{"formula": "Bi2O3", "sg": "No. 114", "xc": "PBEsol", "volume [Å³ per atom]": 16.8, "lab value": "volume = 16.91 Å³/atom (diffraction)"}
{"formula": "CrNNb", "sg": "No. 129", "xc": "r2SCAN+rVV10", "volume [Å³ per atom]": 11.2, "lab value": "volume = 11.36 Å³/atom (diffraction)"}
{"formula": "CaF6Ti", "sg": "No. 225", "case": "-1% biaxial strain in the (001) plane", "xc": "r2SCAN", "volume [Å³ per atom]": 17.3, "lab value": "unstrained CaF6Ti (R-3m): volume = 16.99 Å³/atom (diffraction)"}
{"formula": "GaNiO6Si2", "sg": "No. 146", "case": "R3 order with 100% unlike pairs", "xc": "PBEsol+DMFT", "largest lasting moment of a d shell in the paramagnet [μB]": 0.973, "largest instantaneous moment of a d shell [μB]": 1.013}